DFT results

Compound & Symmetry & Case & Method & Remark & Result & measured \\
\hline
monoclinic Al₅Ru₇Nb₂ & P2/m, monoclinic & neutral niobium antisite on the aluminum site (next to 6 Al and 8 Ru), 28-atom supercell, elemental reference states & DFT-r2SCAN & - & E_form 0.16 eV & - \\
Mg2Ni3As & R-3m & Mn substituting for Ni, 1 in 12 & DFT-r2SCAN & - & average DOS within approximately ±0.4 eV of the Fermi level 0.466 states/eV per atom; spin polarisation in the vicinity of the Fermi level 0.89 %; net μ_spin per cell 3.064 Bohr magnetons; highest spin magnetic moment among all atomic sites 3.370 Bohr magnetons & - \\
monoclinic Al₂GaIn₃P₆ & Cm, monoclinic & neutral phosphorus vacancy defect (site 2 of 6), 36-atom supercell, elemental reference states & DFT (LDA) & doubtful: it includes the strain energy of another functional's geometry & E_form 3.33 eV & - \\
rhombohedral Cd₆S₄SeTe & R3, rhombohedral & neutral cadmium vacancy defect (next to 4 S), 24-atom simulation cell & DFT-HSE06 & - & calculated widest gap in the density of states around E_F 1.797 eV; calculated HOMO-LUMO energy gap ΔE_HL 0.000 eV & - \\
Zn₂RuTi₃ & - & (101) thin film, around 9 Å thick, {310} surface in the parent cubic setting, substitutional Zr on the outermost Ti sites & DFT-HSE06 & doubtful & highest spin magnetic moment among all atomic sites 1.218 Bohr magnetons & - \\
tetragonal Ni₂TiSc(110) surface & P4/mmm, tetragonal & slab thickness = 6.4 Å & BEEF-vdW & - & calculated band gap 0.00 eV & - \\
monoclinic V₂O₅ & P2₁/c, monoclinic & - & HSE06+D3(BJ) & - & calculated direct band gap 3.608 eV & V2O5 (Pmmn): smallest direct gap 2.3 eV (powder, diffuse reflectance) \\
tetragonal GeTe₂(110) surface & I-42d, tetragonal & slab thickness = 12.3 Å & HSEsol+SOC & - & calculated band gap 0.00 eV & GeTe2 (phase not stated): optical gap 0.84 eV (film, annealed at 80 °C, partly crystallised, Tauc plot) \\